DFT results

Formula & Symmetry & expt. & Functional & Average volume per atom [Å3/atom] \\
\hline
Pb2Bi2Te5 & P3m1 & - & r2SCAN+rVV10 & 35 \\
K$_{2}$CdSn & Cmcm & - & r²SCAN & 38 \\
VFeSb & F-43m & - & r2SCAN+rVV10 & 16 \\
LiSc$_{2}$Mg$_{2}$Ti$_{2}$C & R-3m & - & PBEsol & 19 \\
MgAuGa & Pnma & MgAuGa (P-62m): volume = 17.62 Å³/atom (296 K, diffraction) & r²SCAN & 18 \\
NaVN$_{2}$ & I-42d & - & r²SCAN & 13 \\
Cs$_{3}$H$_{2}$PO$_{3}$(HPO$_{3}$) & Cm & - & r²SCAN & 19 \\
Hf$_{2}$Ru$_{3}$Si & P6$_{3}$/mmc & - & r²SCAN & 16 \\
K$_{4}$SBr$_{2}$ & R-3m & - & r2SCAN+rVV10 & 34 \\
V$_{2}$CAs & P6$_{3}$/mmc & - & PBE & 12 \\
Fr2TeAt6 & Fm-3m & - & r2SCAN+rVV10 & 48 \\
RbLi₄GaO₄ & C222₁, No. 20 & - & r²SCAN & 12 \\
MnCoRuP & P4/nmm & - & r²SCAN & 12 \\
Mn$_{4}$Sb$_{2}$Te & I-4m2 & - & r2SCAN+rVV10 & 27 \\
TiWC$_{2}$ & P6$_{3}$/mmc & - & r²SCAN & 10 \\
TiFeBN & Cmcm & - & r²SCAN & 9 \\